crystal, space group, case, method, result, observed
HfRhGe, "P6̄2m, no. 189", -, r²SCAN, ρ 12.05 g cm⁻³; ΔE vs. competing phases 9 meV atom⁻¹; cohesion energy 6.18 eV atom⁻¹; electronic density of states at the Fermi level N(EF) 0.57 per eV per atom, -
MgCd7Te8, F-43m, (210) surface, r2SCAN+rVV10, surface energy σ 0.58 J m⁻², -
RbInW₂O₈, "P3̄m1, no. 164", (101̄2)-oriented surface, r²SCAN, surface energy σ 0.33 J m⁻², -
InGeTe3, P-31m, -, r2SCAN+rVV10, "κL along a at 300 K (BTE, r2SCAN) 2.24 W/m-K; b-axis lattice thermal conductivity at 300 K from the Boltzmann transport equation with r2SCAN 2.24 W/m-K; c-axis phonon thermal conductivity κph at T = 300 K (Boltzmann transport equation, r²SCAN meta-GGA) 0.76 W/m-K; mean free path above which phonons carry half of the heat at 300 K (Boltzmann transport, r²SCAN) 35.5 nm; average lattice thermal conductivity κL at 300 K without isotope scattering (Boltzmann transport equation, r2SCAN) 1.76 W/m-K; 4-phonon to total scattering rate ratio for heat-carrying modes (phonon BTE, r2SCAN, 300 K) 7.5 %", "InGeTe3 (R-3): thermal conductivity 0.75 W/(m K) (polycrystal, 95% dense, 295 K, laser flash)"
beta-MgMoO₄, "C2/m, no. 12", -, "an independent-particle absorption spectrum (r2SCAN, shifted to HSE06's gap)", calculated absorption onset relative to the band gap 0.13 eV; birefringence (λ = 589 nm) 0.034; n(589 nm) 1.95, "refractive index 1.83 (powder, at 589 nm, middle principal value, grain immersion in white light)"
La₆TcO₁₂, "R3̄, no. 148", (213̄1)-oriented surface, r²SCAN, VBM depth below vacuum 4.22 eV, -
LaMg2P2, P-3m1, (10-11) surface, GGA-PBEsol, workfunction 2.55 eV, -
Zn₃In₂Te₆, "C2, no. 5", (041)-oriented surface, r2SCAN+rVV10, surface energy σ 0.50 J m⁻², -
Hg₂SnSiAs₄, "I4̄, no. 82", -, G0W0 from HSE06 with spin-orbit coupling, "E_inv (G0W0, negative for inverted bands) -0.17 eV; energy margin of the class assignment at the G0W0 level 0.12 eV", -
Sc2GeSe, R-3m, -, r2SCAN+rVV10, magnetic moment per atom 0.00 μB per atom, -
Ag₂ZnIn₂S₅, "Cm, no. 8", -, r2SCAN's bands fitted to HSE06's (with spin-orbit coupling), Eg used (HSE06+SOC) 1.25 eV, -
PbIn₂O₅, "Pnma, no. 62", -, HSE, calculated lowest direct bandgap 1.56 eV, -
Cu₂CdGeTe₂S₂, "Pmn2₁, no. 31", "temperature: 600, bands: hse06, doping: 19", "Boltzmann transport at a constant relaxation time (r2SCAN's bands fitted to HSE06's, with spin-orbit coupling)", "Seebeck coefficient at 600 K and a hole concentration of 10¹⁹ cm⁻³ in the constant relaxation time approximation 386 μV/K; hole conductivity effective mass at 600 K and a carrier concentration of 10¹⁹ cm⁻³ 0.90 m_0; hole Fermi-surface complexity factor (carrier density 10¹⁹ cm⁻³, T = 600 K) 1.2; power factor S²σ at optimal hole doping at 600 K for a relaxation time of 10 fs 16.5 μW/(cm K²); maximum p-type power factor along the best axis at 600 K (τ = 10 fs) 19.9 μW/(cm K²); p-type PF_best/PF_worst at 600 K and the optimal doping for the best axis 1.6", -
Ba2La2MgZr3O12, P1, -, HSE, calculated bandgap energy 5.17 eV, -
ThRe₂Al₁₀, "Cmcm, no. 63", -, r²SCAN, modulus of rigidity 79 GPa; Young's modulus of elasticity 196 GPa, -
Ba₂PtGe₃, "Fmmm, no. 69", -, r²SCAN, ρ 7.00 g cm⁻³; ΔE vs. competing phases 21 meV atom⁻¹; cohesion energy 4.37 eV atom⁻¹; electronic density of states at the Fermi level N(EF) 0.49 per eV per atom, -